First-principles data

Crystal  Symmetry  System  observed  Theory  Bulk modulus [GPa]
Co3Ni2Si10  R-3m  -  -  MACE-MPA-0 (machine-learned potential)  184
CdMg  P-6m2  on the lattice of CdZn  -  PBE  76
C40 tantalum disilicide  -  -  bulk modulus 192.5 GPa (295 K, resonant ultrasound spectroscopy)  PET-OMAD-S (machine-learned potential)  179
rhombohedral LaGaO3  R-3c  -  LaGaO3 (Pnma): bulk modulus 172 GPa (isothermal equation of state from diffraction to 2.2 GPa)  MACE-MPA-0 (machine-learned potential)  171